First-principles data

r2SCAN+rVV10 run on Ca₂Ga₃Si [Pmm2] finished: net magnetic moment = 0.00 μB/atom
HSE06 run on chalcopyrite AgAlSe₂ finished: formation energy = -0.77 eV/atom
r2SCAN+rVV10 run on Ca4N2S [Pnma] finished: density = 2.85 g/cm³, energy above competing phases = -44 meV/atom, cohesive energy = 4.55 eV/atom
PBEsol run on Hf₅Zr₂N₂ [C2/m], (010) face finished: surface energy = 1.77 J/m2
r2SCAN run on Mg₂HgSe₃ [Cmc2₁] finished: binding energy of a hydrogen-like donor = 31.0 meV, orbital radius of a hydrogen-like donor = 23.5 Å, static permittivity that screens a point charge = 10.0
r2SCAN run on HfZrO₄ [P2₁] finished: shear modulus = 97 GPa, Young's modulus = 251 GPa
DD-RSH-CAM with spin-orbit coupling run on CdZn3Se4 [P-43m] finished: computed band gap = 2.61 eV; vs lab value: CdZn3Se4 (alloy, F-43m): band gap 2.46 eV (film, 15 K, photoluminescence)
r2SCAN run on Zr₃CuN [Cmcm], (010) face finished: surface energy = 2.04 J/m2
r2SCAN+rVV10 run on ErTl7 [Fm-3m] finished: formation energy = -0.12 eV/atom
r2SCAN run on NbP₂ [C2/m], (001) face finished: surface energy = 1.73 J/m2
HSE06 run on MnV2O5 [Cmcm] finished: computed least direct gap = 1.72 eV
DD-RSH-CAM with spin-orbit coupling run on MgHgZn2S4 [I-42m] finished: computed excess of the least direct gap over the band gap by DD-RSH-CAM = 0.00 eV